Simulation summary

When the alpha-magnesium dihydride(100) surface (t_film = 11.2 Å) is calculated with HSE06, the calculated band-gap energy is 4.3 eV.

We ran HSE06 on chalcopyrite CuInSe2 (I-42d) and found that its calculated band-gap energy is 0.7 eV. In experiments on CuInSe2 (I-42d), the band gap is 1.02 eV (chalcopyrite, approximate).

When the CrB-type niobium monoboride(001) surface (Cmcm) (t_film = 4.7 Å) is calculated with r²SCAN, the calculated band-gap energy is 0.0 eV. Experimentally, bulk NbB (B_f, Cmcm) has a band gap of 0 eV (a metal, no gap).

When a 2D slab of Sn2AsBr (Pmn21) (2-layer-thick film) is calculated with LDA, the calculated band-gap energy is 0.3 eV.

We ran PBE on cubic sodium magnesium trifluoride and found that its calculated band-gap energy is 5.9 eV.

We ran HSE06 on a sheet of W2MoTeS2Se3 and found that its calculated band-gap energy is 2.0 eV.

When K6Au2Si5Ge3 (Pm) is calculated with HSE06@PBE, the calculated band-gap energy is 1.2 eV.

We ran PBEsol on PtCoAl (I4mm) and found that its calculated band-gap energy is 0.0 eV.

When Ga2AlP2As (P3m1) is calculated with rSCAN, the calculated band-gap energy is 1.8 eV.

We ran HSE06 on a 2D slab of ordered SnS1.25Se0.75 and found that its calculated band-gap energy is 1.7 eV.

We ran HSE06@PBE on the ordered Ge0.5Si0.5O2(110) surface (C2221) (t_film = 15.2 Å) and found that its calculated band-gap energy is 6.0 eV.

We ran r²SCAN on the yttrium indium nitride Y5InN6 (C2/m) and found that its calculated band-gap energy is 1.1 eV.

We ran r²SCAN on a 2D slab of ordered W0.5Mo0.5Se2 and found that its calculated band-gap energy is 1.7 eV.

We ran HSE06 on bulk Janus 3R-MoSSe and found that its calculated band-gap energy is 1.2 eV. Measurements on MoSSe (P3m1) find an optical gap of 1.68 eV (film, 1 layer, photoluminescence).

When the Al2CS(11-20) surface (R3m) (t_film = 3.4 Å) is calculated with PBEsol, the calculated band-gap energy is 1.8 eV.

When α-aluminium hydride is calculated with PBE0@PBE, the calculated band-gap energy is 3.9 eV. Experiment gives it an optical gap of 3.72 eV (powder, UV-vis diffuse reflectance absorption edge).

We ran WC on the (0001) surface of Zr3Al intermetallic (P63/mmc) (t_film = 7.5 Å) and found that its calculated band-gap energy is 0.0 eV. In experiments on bulk Zr3Al (Pm-3m), the band gap is 0 eV (a metal, no gap).

We ran LDA on a 2D slab of ordered Mo0.75W0.25S2 and found that its calculated band-gap energy is 1.8 eV.

When the magnesium zinc indium oxide MgZnIn4O8 (F-43m) is calculated with r²SCAN+D4, the calculated band-gap energy is 2.3 eV.

We ran PBEsol on AlN (Fm-3m) and found that its calculated band-gap energy is 4.5 eV. As measured, AlN (P63mc) has a band gap of 6.1 eV.

When trigonal LN is calculated with PBE0@PBE, the calculated band-gap energy is 6.2 eV. Experimentally, it has an optical gap of 3.9 eV (single crystal).

When the hexagonal gadolinium(III) oxide(0001) surface (t_film = 5.8 Å) is calculated with LDA, the calculated band-gap energy is 2.7 eV. In experiments on bulk Gd2O3 (bixbyite, Ia-3), the band gap is 5.3 eV.

When the 3C-carborundum(110) surface (film thickness: 20.1 Å, termination: H) is calculated with HSE06@PBE, the calculated band-gap energy is 2.5 eV. In experiments on bulk SiC (β (cubic, diamond-type), F-43m), the band gap is 2.2 eV.

When Sb3GaS4Te2 (Cm) is calculated with HSE06, the calculated band-gap energy is 1.1 eV.